Calculated properties

HSE06 predicts that monoclinic Al5CuPt2 (space group Pm) has a calculated bandgap energy of 0.00 eV. LDA predicts that MgPbSnS3 (space group P3m1) has a calculated bandgap energy of 0.00 eV. PET-OMat-S (machine-learned potential) predicts that hexagonal Zn3Rh2PtZr3 (space group P-62m) has a single-crystal elastic constant C44 of 53.52 GPa, a νH of 0.370, a polycrystalline P-wave velocity of 4.543 km/s, a polycrystalline transverse sound velocity of 2.061 km/s and a Debye temperature ΘD from the average sound velocity of 267.5 K. LDA+SOC predicts that cubic RhMnTe (space group F-43m) has a density of states N(E) averaged over approximately EF ± 0.2 eV of 0.425 states/eV per atom, a maximum local spin moment of 3.604 μ_B and a largest magnitude of the atomic orbital moment μL of 0.040 μ_B. rVV10 predicts that InGeTe (space group R-3m) (remark: without LO-TO splitting) has an ω_max(Γ) of 228 cm^-1. r²SCAN gives trigonal B4P3Sb (space group P3m1) (+1% uniaxial strain along [1-100]) a unit-cell parameter a of 3.345 angstrom, a c-axis length of 11.05 angstrom, a density ρ of 4.023 g cm⁻³, an avg. NN distance rNN of 1.998 angstrom, a smallest first-neighbour distance of antimony of 2.134 angstrom and a longest Sb bond length in the first coordination shell of 2.290 angstrom. PBEsol gives triclinic Tl2SiSe3 (space group P-1) (-0.8% biaxial strain in the (001) plane) an energy difference ΔE with respect to the unstrained lattice of 0.466 meV/atom and an average in-plane stress (tensile positive) of -0.307 GPa. HSE06 predicts that beta-molybdenum monoboride (+3.6% biaxial strain in the (100) plane) has a cell volume per atom of 10.7 Å³/atom. Experimentally, unstrained MoB (I41/amd) has a volume of 10.23 Å³/atom (diffraction). r²SCAN predicts that Cd5Sn3Se8 (space group R-3m) (-1.5% biaxial strain in the (0001) plane) (remark: without LO-TO splitting) has an ω_max(Γ) of 158 cm^-1. GAM gives NiCuP2 (space group P-3m1) a cell volume per atom of 13.3 Å³/atom. r²SCAN gives rhombohedral ordered AlAs0.4P0.6 (space group R3m) (+1.5% biaxial strain in the (0001) plane) (remark: without LO-TO splitting) an ω_max(Γ) of 457 cm^-1. evGW0@r2SCAN predicts that orthorhombic calcium tin oxide (space group Imma) has a calculated smallest direct gap of 4.755 eV. PET-OMat-S (machine-learned potential) predicts that tetragonal SnNa2MgS4 (space group I-4) has a cell volume per atom of 26.7 Å³/atom. PET-OMat-S (machine-learned potential) predicts that orthorhombic IrRu5CrTi (space group Amm2) (at 4 GPa) has a cell volume per atom of 13.7 Å³/atom. SCAN+rVV10 gives rhombohedral Cu4KP3 (space group R-3m) a density of states N(E) averaged over approximately EF ± 0.2 eV of 0.430 states/eV per atom. PET-OMAD-S (machine-learned potential) predicts that tetragonal Au4YMg3 (space group P4/mmm) has a heat of formation of -0.66 eV/atom.